When BaZnGe (P63/mmc) is calculated with r2SCAN+SOC, the DOS within ~0.2 eV of E$_{F}$ is 0.193 states/eV per atom.
We ran MS2 on MgNb$_{2}$B$_{6}$ (P6/mmm) (remark: doubtful: it includes the strain energy of another functional's geometry) and found that its enthalpy of formation is -0.59 eV per atom.
We ran DFT (PBEsol) on MgNi (P4/mmm) (remark: doubtful) and found that its ⟨v$_{F}$⟩ is 4.558 10⁵ m/s.
When NbMoN (P4/nmm) is calculated with HSE06 hybrid DFT (remark: without LO-TO splitting), the ω$_{max}$(Γ) is 609 1/cm.
When MgNbZn$_{2}$ (Fm$\bar{3}$m) is calculated with MACE-MPA-0 (machine-learned potential) (remark: without LO-TO splitting), the ω$_{max}$(Γ) is 271 1/cm.
We ran PBEsol on HSE06 bands + spin-orbit coupling on AuPS$_{2}$ (Cm) and found that its electron mobility averaged over all directions at 300 K is 107.1 cm² V⁻¹ s⁻¹ and its isotropically averaged hole mobility (T = 300 K) is 35.03 cm² V⁻¹ s⁻¹.
We ran LDA+SOC on MnSi2 (P6422) and found that its magnetic moment is 0.32 μB per atom.
When SrCaMgN6C6O6 (R3) is calculated with DFT (PBEsol) (remark: doubtful), the m$_{e}$* is 1.93 m_e.
Experiment gives SnSe2 (P-3m1) at ambient pressure a volume of 25.64 Å³/atom (diffraction). We ran r2SCAN+D3(BJ) on CdI2-type tin diselenide (at 2 GPa) and found that its volume is 24.8 Å³ per atom.
We ran HSE06 hybrid DFT on chalcopyrite CuBSe$_{2}$ (-1.5% uniaxial strain along [110]) and found that its calculated E$_{g}$^dir is 2.483 eV.
We ran DFT (PBEsol) on Ga$_{2}$BAlN$_{3}$P (Pm) and found that its hole eff. mass (directional harmonic avg.) is 0.434 m_e, its Hill-averaged shear modulus G$_{H}$ is 105.3 GPa, its modulus of elasticity (Hill average) is 263.6 GPa, its Poisson's ratio from the Hill-averaged bulk and shear moduli is 0.252 and its longitudinal acoustic velocity (polycrystalline average) is 8.355 km s⁻¹.
We ran r2SCAN meta-GGA on FeIr$_{7}$ (Fm$\bar{3}$m) (remark: not the ground state) and found that its volume is 14.1 Å³ per atom.